Task: estimate the SCAN result for In2AlGa5As8 (Cm) (remark: doubtful: it includes the strain energy of another functional's geometry).
Answer: energy of formation -0.4 eV per atom

Q: What does SevenNet-l3i5 (machine-learned potential) give for disilver monofluoride (#164)?
A: The energy of formation is -0.7 eV per atom.
As measured, it has a formation enthalpy of -211 kJ/mol (298.15 K).

Q: What does GGA-PBEsol give for eta-AuSn4 (#68)?
A: The energy of formation is -0.1 eV per atom.
Measurements on AuSn4 (phase not stated) find a formation enthalpy of -9.25 kcal/mol (298.15 K).

Task: estimate the GGA-PBEsol result for Cs2LiSbI4Br2 (Pm) (remark: doubtful: it includes the strain energy of another functional's geometry).
Answer: energy of formation -1.2 eV per atom

Task: estimate the GGA-PBE result for wurtzite cadmium monosulfide (#186).
Answer: energy of formation -0.6 eV per atom
In the lab, it shows a formation enthalpy of -161.9 kJ/mol (hexagonal).

Q: What does PET-MAD-S 1.6+D3(BJ) (machine-learned potential) give for bismuth tellurium iodide (#156)?
A: The energy of formation is -0.6 eV per atom.
Experimentally, BiTeI (P3m1) has a formation enthalpy of -82.58 kJ/mol (298 K, EMF data of Aliev and Babanly 2008).

Q: What does DFT-LDA give for Al2PSb (#8) (remark: doubtful: it includes the strain energy of another functional's geometry)?
A: The energy of formation is -0.3 eV per atom.

Task: estimate the MACE-MPA-0 (machine-learned potential) result for GaZr2 (#140).
Answer: energy of formation -0.5 eV per atom
Measurements on it find a formation enthalpy of -160 kJ/mol (give or take 0.022, by direct synthesis calorimetry).

Q: What does GGA-PBE give for HfO8Sn2Ti (#44)?
A: The energy of formation is -2.4 eV per atom.

Task: estimate the GGA-PBEsol result for Zr3CN2 (P-3m1).
Answer: energy of formation -1.7 eV per atom

Task: estimate the DFT-LDA result for Nb3O2S2 (#6).
Answer: energy of formation -1.9 eV per atom

Q: What does PW91 give for Ge2Pd3PtSi2 (#6)?
A: The energy of formation is -0.5 eV per atom.

Task: estimate the r²SCAN result for AsO6PbSb (#149) (remark: doubtful: it includes the strain energy of another functional's geometry).
Answer: energy of formation -1.4 eV per atom

Q: What does DFT-LDA give for yttrium orthoscandate (#148) (remark: doubtful: it includes the strain energy of another functional's geometry)?
A: The energy of formation is -3.9 eV per atom.

Q: What does PBEsol+D3 give for AsIn2P (#160) (remark: doubtful: it includes the strain energy of another functional's geometry)?
A: The energy of formation is -0.2 eV per atom.

Q: What does r²SCAN+SOC give for ditantalum carbide (#166) (remark: doubtful: it includes the strain energy of another functional's geometry)?
A: The energy of formation is -0.6 eV per atom.
Measurements on Ta2C (P-3m1) find a formation enthalpy of -47.2 kcal/mol (298 K).